Calculated properties

## cubic TiAg3 (space group Pm-3m, #221)
DFT-PBEsol results
average volume per atom: 17 Å^3/atom

## Ruddlesden–Popper Li2SrNb2O7 (space group I4/mmm, #139), -1% biaxial strain in the (001) plane
DFT-PBEsol results
average volume per atom: 12 Å^3/atom
experiment: unstrained Li2SrNb2O7 (I4/mmm): volume 11.76 Å³/atom (diffraction)

## Ge2Sc2Te5 (space group R3m)
rev-vdW-DF2 results
average volume per atom: 29 Å^3/atom

## CsAuO2 (space group Cmcm)
DFT-PBE results
average volume per atom: 26 Å^3/atom

## zinc-blende gallium(III) antimonide
DFT (LDA) results
average volume per atom: 28 Å^3/atom

## tetragonal LaTaO4 (lanthanum orthotantalate) (space group I-4m2, #119), +0.5% uniaxial strain along [110]
optB88-vdW results
average volume per atom: 17 Å^3/atom
experiment: unstrained LaTaO4 (Cmc21): volume 13.70 Å³/atom (diffraction)

## hexagonal NbWS4 (space group P-6m2, #187)
rev-vdW-DF2 results
average volume per atom: 19 Å^3/atom

## demicheleite-(Cl) (BiSCl) (space group Pnma), at 1.5 GPa
PBE+D3(BJ) results
average volume per atom: 24 Å^3/atom
experiment: BiSCl (Pnma) at ambient pressure: volume 25.33 Å³/atom (diffraction)